First-principles data

Formula; Symmetry; System; expt.; Functional; Remark; Result
B3SbN2As2; P3m1; -; -; LDA; -; average volume per atom 12 A^3/atom
Nb8As3P5; Cm; +3% biaxial strain in the (001) plane, other dimensions held; -; r²SCAN; -; theoretical band gap 0.0 eV
monoclinic Lu2TaNbO8; P2, monoclinic; -; -; vdW-DF2; -; direction-averaged hole mass mh (harmonic mean) 1.814 m₀
Bi3SbTe6; Pm; -; -; HSE06@PBE; -; theoretical lowest direct band-gap energy E_dir 0.460 eV
trigonal TiSi3O8; P3m1, trigonal; +2.4% [1-100] uniaxial strain, lateral dimensions fixed; -; MACE-MPA-0 (machine-learned potential); -; "elastic strain energy 5.407 meV per atom; uniaxial stress σ (positive in tension) 4.773 GPa"
Ni6MgAlC2; P4/mmm; at 10 GPa; -; PET-MAD-S 1.6 (machine-learned potential); -; average volume per atom 10 A^3/atom
orthorhombic SrCaZr2O6; Imm2, orthorhombic; -; -; LDA; -; "mass per unit volume 5.179 g/cm³; mean distance to the closest neighbouring atom 2.130 Å; a-axis lattice constant 5.724 Å; b-axis lattice constant 7.987 Å; length of lattice vector c 5.697 Å; mean distance d_avg of the 6 nearest atoms from the Zr site 2.078 Å"
ZrCo6Ge3Si3; P-6m2; -; -; AM05; -; DOS near EF (about ±0.4 eV) 0.699 states/eV per atom
trigonal TiNb2N3; P-3m1, trigonal; -; -; MACE-MPA-0 (machine-learned potential); -; average volume per atom 10 A^3/atom
Y2Al3N5; I4/mmm; -; -; PBEsol; -; lowest ω_opt(Γ) (< 0 if imaginary) -267.4 1/cm
MoReS3Se; -; sheet, uniaxial strain εxx = +0.75%, x ∥ shortest lattice vector; -; PET-OMat-S (machine-learned potential); -; "elastic strain energy 0.483 meV per atom; uniaxial stress (tension positive) 0.688 N/m"
monoclinic Pd3NiGe4; Pm, monoclinic; under 7.5 GPa pressure; -; RPBE; -; DOS near EF (about ±0.2 eV) 0.291 states/eV per atom
Fe6Co5Ni; Cmmm; -; -; PBEsol; -; magnetic moment per atom 2.1 μB per atom
In2Te3; -; sheet; -; r²SCAN; -; "mean distance to the closest neighbouring atom 2.931 Å; thickness between the outermost atoms 6.986 Å; a-axis lattice constant 4.254 Å; mean distance d_avg of the 6 nearest atoms from the In site 3.021 Å"
rhombohedral ordered Mg0.75Zn0.25O; R-3m, rhombohedral; -; -; GW (G0W0 from PBE); -; theoretical lowest direct band-gap energy E_dir 5.866 eV
tetragonal ordered Mg0.25Zn0.75O; I-42m, tetragonal; -; Mg0.25Zn0.75O (alloy, P63mc): band gap 3.83 eV (film, optical absorption); r²SCAN; -; theoretical lowest direct band-gap energy E_dir 1.835 eV
orthorhombic YSc3AlInN6; Pmm2, orthorhombic; ε_[100] = +1.6%, uniaxial; -; PBEsol; -; "distance from N to its farthest first-shell neighbor 2.328 Å; average transverse strain -0.335 %"
tetragonal CuS; P4_2/mmc, tetragonal; -; -; r²SCAN; -; "DOS near EF (about ±0.2 eV) 0.393 states/eV per atom; mean magnitude of the group velocity on the Fermi surface 6.212 10⁵ m/s"
zinc-blende CdTe; F-43m; -; band gap 1.44 eV; HSE06@PBE; -; theoretical lowest direct band-gap energy E_dir 1.258 eV
SnSi5Ge6; C2; -; -; PBEsol; -; theoretical lowest direct band-gap energy E_dir 0.484 eV
monoclinic ordered NiGe0.5Si0.5; P2_1, monoclinic; -; -; MACE-MPA-0 (machine-learned potential); without LO-TO splitting; ω_max(Γ) 339 1/cm
cubic KHgCl3; Pm-3m, cubic; under 2 GPa pressure; -; r²SCAN; -; "a-axis lattice constant 5.185 Å; mass per unit volume 4.121 g/cm³; mean distance to the closest neighbouring atom 2.807 Å; shortest Cl–X distance (X in the first shell) 2.593 Å; distance from Cl to its farthest first-shell neighbor 2.593 Å; relative change in volume ΔV/V0 -5.031 %"
cubic PtSi; P2_13, cubic; -; PtSi (Pnma): volume 14.79 Å³/atom (diffraction); PET-MAD-S 1.6 (machine-learned potential); -; average volume per atom 15 A^3/atom
hexagonal ordered Hf0.5Ti0.5C; P-6m2, hexagonal; -; -; MACE-MPA-0 (machine-learned potential); "doubtful: it relaxed to a cell whose proportions differ from the given one's by over 8%; without LO-TO splitting"; ω_max(Γ) 594 1/cm